Calculated properties

[LDA] 2H-tungsten(IV) telluride [P6₃/mmc], under uniaxial strain of -1.5% in the [112̄0] direction: calculated band gap = 0.80 eV [measured: WTe2 (1T' monolayer, Pmn21): band gap = 0.06 eV (monolayer, film, ARPES)]
[PBEsol+D3] silver orthothiophosphate [Pmn2₁], uniaxial [010] strain of -3.6%, laterally clamped: calculated band gap = 1.44 eV [measured: unstrained Ag3PS4 (Pmn21): band gap = 2.43 eV (powder, diffuse reflectance)]
[PBEsol+DMFT] HfCo₂Al₅ [I4/mmm]: calculated band gap = 0.00 eV
[HSE06] CuAg₃Cd₂Ge₂S₂Te₆ [P1], under an applied pressure of 4 GPa: calculated band gap = 1.03 eV